Simulation summary

[PBE+D3(BJ)] HfSeTe (P63mc): volume = 26.7 Å³/atom
[SevenNet-0 (machine-learned potential)] TiSiO4 (F-43m): volume = 20.9 Å³/atom
[PET-OMat-S (machine-learned potential)] Ta4OsFe2Ir (R-3m), uniaxial [0001] strain of -2.4%: volume = 15.5 Å³/atom
[GGA-PBEsol] TiP-type ZrAs (P63/mmc): volume = 19.9 Å³/atom; vs experimental value: volume = 20.16 Å³/atom (diffraction)
[PET-OMat-S (machine-learned potential)] Pb2CoZnS4 (P4/mmm): volume = 25.6 Å³/atom
[SevenNet-0 (machine-learned potential)] Nb4Co7Ge6 (Im-3m): volume = 13.5 Å³/atom
[LDA] NiI2 (R-3m), under 3 GPa pressure: volume = 24.4 Å³/atom
[GGA-PBE] α-GaN: volume = 11.9 Å³/atom; vs experimental value: volume = 11.52 Å³/atom (diffraction)
[MACE-MPA-0 (machine-learned potential)] MgPbSSe (P3m1): volume = 31.5 Å³/atom
[rVV10] Ga5SbSe2Te7 (P3m1): volume = 27.9 Å³/atom
[GGA-PBEsol] GeSiN2O (Cm): volume = 12.9 Å³/atom
[GGA-PBEsol] Be2Mn (P63/mmc), under biaxial strain of +0.8% in the (0001) plane: volume = 8.4 Å³/atom
[LDA] wurtzite MgS: volume = 22.4 Å³/atom; vs experimental value: MgS (Fm-3m): volume = 17.61 Å³/atom (diffraction)
[GFN1-xTB (tight binding)] SnGe4 (R3m): volume = 25.9 Å³/atom
[LDA] Ni2In3 (P-3m1), +1% biaxial strain in the (0001) plane: volume = 17.1 Å³/atom; vs experimental value: unstrained Ni2In3 (P-3m1): volume = 17.65 Å³/atom (diffraction)
[r²SCAN] NaFeBr4 (P4/mmm): volume = 34.9 Å³/atom
[GGA-PBE] TaRe (Cmmm): volume = 16.3 Å³/atom
[GGA-PBE] marcasite-type FeP2: volume = 12.8 Å³/atom
[GGA-PBE] Bi2ScAlO6 (P4/mmm): volume = 12.3 Å³/atom
[rev-vdW-DF2] Zn4P3 (R-3m): volume = 16.7 Å³/atom
[MACE-MPA-0+D3(BJ) (machine-learned potential)] Zn2NBr (Pnma), under biaxial strain of -1.2% in the (100) plane: volume = 17.8 Å³/atom
[LDA] ScLaBiAlO6 (R3): volume = 11.7 Å³/atom
[Stillinger-Weber (force field)] Hg2STe (P3m1), uniaxial [0001] strain of -2%: volume = 28.8 Å³/atom
[PET-MAD-S 1.6 (machine-learned potential)] TiTaNbN3 (C2/m): volume = 10.3 Å³/atom